Formula & Symmetry & experiment & Theory & Birefringence Δn & RI \\
\hline
otavite (CdCO3) & R-3c & refractive index 1.612 (otavite, calcite type, at 589 nm, along c) & r2SCAN, of the electrons alone, at long wavelengths & 0.221 & 1.769 \\
Cs$_{3}$Er$_{5}$P$_{6}$S$_{24}$ & Cc, monoclinic & - & HSEsol, of the electrons alone, at long wavelengths & 0.093 & 2.016 \\
Sr$_{6}$CaSn(BO$_{3}$)$_{6}$ & R$\bar{3}$, rhombohedral & - & r2SCANh, of the electrons alone, at long wavelengths & 0.008 & 1.710 \\
Ba$_{3}$ZnTiWO$_{9}$ & P6$_{3}$mc, hexagonal & - & r2SCANh, of the electrons alone, at long wavelengths & 0.018 & 2.043 \\
bismuth zinc vanadium oxide (BiZn$_{2}$VO$_{6}$) & P$\bar{1}$, triclinic & - & r2SCAN, of the electrons alone, at long wavelengths & 0.070 & 2.145 \\
huanzalaite (MgWO$_{4}$) & - & refractive index 2.167 (at 1064 nm, greatest principal value, prisms) & r2SCAN, of the electrons alone, at long wavelengths & 0.210 & 2.025 \\
strontium lead oxide (Sr$_{2}$PbO$_{4}$) & Pbam, orthorhombic & - & r2SCAN, of the electrons alone, at long wavelengths & 0.127 & 2.062 \\
diopside (CaMgSi2O6) & C2/c & size of the birefringence 0.03 (diopside, single crystal, at 589 nm, natural mineral, gamma minus alpha), refractive index 1.685 (diopside, at 589 nm, single value for birefringent mineral) & HSE06, of the electrons alone, at long wavelengths & 0.034 & 1.666 \\